crystal & space group & system & method & result \\
\hline
MnFeOsIr & P2$_1$/m, #11 & - & r2SCAN & net spin moment 0.01 μB/atom \\
Ac$_2$MgSiN$_4$ & I$\bar{4}$, #82 & - & HSE06 & theoretical band gap E$_g$ 3.02 eV \\
(0001)-oriented Tl$_3$TeO$_3$F$_3$ surface & R3m, #160 & - & r2SCAN & surface energy 0.18 J m-2 \\
Ca$_3$Al$_2$Hf$_2$SiO$_{12}$ & I4$_1$/acd, #142 & - & PBEsol ΔSCF, scaled to measurement & estimated E$_{abs}$ (Ce³⁺, lowest 4f→5d) 2.94 eV \\
La$_{12}$CuNi$_5$O$_{24}$ & P$\bar{1}$, #2 & element: O, face: (1 0 0) & r2SCAN+U & surface oxygen vacancy formation energy 3.23 eV \\
SrSnGe & P3m1, #156 & - & r2SCAN+rVV10 & mean atomic volume 28.8 A^3/atom \\
LiNi3W4O16 & P-1 & - & r2SCAN+U & net spin moment 0.21 μB/atom \\
LiCaLuMg3N4 & P1 & - & r2SCAN & density 4.75 g/cm3; cohesion energy 4.31 eV atom⁻¹ \\
ScNiPt$_2$ & P4/mmm, #123 & - & r2SCAN & largest atomic magnetic moment 0.60 μB; magnetization 0.12 T; magnitude of the spin polarisation of the Fermi-level density of states 65 %; magnetic energy difference ΔE = E$_{other}$ − E$_{FM}$ (lowest-energy other order) 41 meV per magnetic atom \\
(001)-oriented YThSi$_2$ surface & Pmma, #51 & - & r2SCAN & ΔE$_{ads}$ of undissociated N$_2$ at the r²SCAN level -1.21 eV \\
CuTiO$_3$ (copper titanate) & P$\bar{1}$, #2 & - & r2SCAN+U & bulk modulus K 127 GPa \\
(210)-oriented Zr$_2$TiSi$_2$ surface & P4/mbm, #127 & - & r2SCAN & surface energy 2.23 J m-2 \\
Sr2MgCdAs2Se & P63mc & - & HSE06 & theoretical band gap E$_g$ 1.72 eV \\
SiTe$_4$O$_4$F$_{20}$ & I$\bar{4}$, #82 & - & r2SCAN+rVV10 & net spin moment 0.00 μB/atom \\
InAlO3 & Pna21 & - & HSE06 & theoretical minimum direct band gap 4.22 eV; density 5.60 g/cm3; formation energy with respect to competing phases 71 meV per atom \\
CuTa$_2$O$_6$ (copper(II) tantalate) & Immm, #71 & - & r2SCAN & theoretical minimum direct band gap 1.48 eV \\